Computed values

Compound, Symmetry, Case, experiment, Functional, Remark, Calculated band gap [eV]
Mg3BeAs2O, P4/mmm, -, -, WC, -, 0.00
BeHg3S2Se2, Fmm2, "biaxial ε∥ = +1%, (001) plane", -, DFT-HSE06, -, 1.05
Hf2S4Se2Ti, Cm, -, -, DD-r2SCANH+SOC, -, 1.02
AlB2-type tantalum diboride, P6/mmm, -, "band gap 0 eV (metallic, no gap)", DFT (LDA), -, 0.00
MnO4Pt, I41md, -, -, DFT-HSE06, not the ground state; doubtful, 0.53
AgBiF4, I41/amd, "biaxial ε∥ = +2.4%, (001) plane", -, r2SCAN+SOC, -, 2.92
AlIrTa, I4mm, -, -, DFT-PBEsol, -, 0.00
ordered Mg0.5Cd0.5S0.5Te0.5, P3m1, -0.5% uniaxial deformation along [0001], -, DFT-HSE06, -, 1.57
As4Mo2TaW, Pmm2, using the TaWMo2P4 cell parameters, -, vdW-DF-cx, -, 0.00
ordered Sc0.5Al0.5N, Pmmn, -1.5% uniaxial deformation along [100], -, BLYP, -, 0.99
C5CrSi3Ti, P3m1, -, -, WC, doubtful: the gap is so narrow that the bands may be crossed or inverted, 0.02
BiC2O3, C2/m, "biaxial ε∥ = -2.4%, (100) plane", -, TPSSh, -, 3.19
ordered Ba0.25Sr0.5Ca0.25Se0.5S0.5, P2/m, -, -, DFT-HSE06, -, 3.05
Cr4N, Cmmm, external pressure of 5 GPa, -, DFT-r2SCAN, -, 0.00
AgCdScSe3, Cm, -, -, HSE12, -, 2.51
wolframite-type gallium orthotantalate, -, "(001) plane strained biaxially by +2.4%, remaining dimensions unchanged", "unstrained GaTaO4 (P2/c): band gap 4.61 eV (powder, diffuse reflectance)", DFT-HSE06, -, 5.06
AuBr3, P-1, at 3 GPa, -, r2SCAN+D3(BJ), -, 0.71
Ga2PoS4, I4/m, "biaxial ε∥ = +2.4%, (001) plane", -, DFT-HSE06, -, 2.58
Hf3Se2Te4, P-3m1, -, -, HSE06+D3(BJ), -, 0.00
ordered GaAs0.4Sb0.6, R3m, -, -, r2SCAN-L, -, 0.00
Au3Cu3Hf3Ti2Zr, Cmm2, -1.2% uniaxial deformation along [001], -, HISS, -, 0.00
ordered Ga0.75Al0.25As, Cm, using the Ga3AlP4 cell parameters, "Ga0.75Al0.25As (alloy, F-43m): band gap 1.81 eV (film, 300 K, direct, reflectivity)", DFT-r2SCAN, -, 0.38
FLiSSr, P4/nmm, -, -, r2SCAN+SOC, -, 4.18
SrPbFeNbO6, F-43m, -, -, PBEsol+DMFT, not the ground state, 2.58
ordered SrSe0.8Te0.2, Immm, -, -, DFT-HSE06, -, 2.79
AgLuSe3Sr, Cmcm, -, -, B1WC, -, 2.32
Nb3Ru, C2/m, -, -, DFT (LDA), -, 0.00
CaO8SnSrTi2, Cm, -, -, DFT-HSE06, -, 4.67
CdI2-type hafnium(IV) sulfide, -, -4.5% uniaxial deformation along [11-20], "unstrained HfS2 (CdI2-type layered hexagonal, P-3m1): band gap 2.01 eV (single crystal, 300 K, optical absorption)", SOGGA11-X, -, 3.03
Ga2Se2Te, R3m, using the Sb2Se2Te cell parameters, -, r2SCAN+rVV10, -, 0.00
rutile SnO2, P42/mnm, +1% biaxial strain in the (100) plane, "unstrained SnO2 (rutile, P42/mnm): band gap 3.59 eV (direct forbidden)", DFT-HSE06, -, 2.81
AgTi, Cmme, on the lattice of MgTi, -, DFT-HSE06, -, 0.00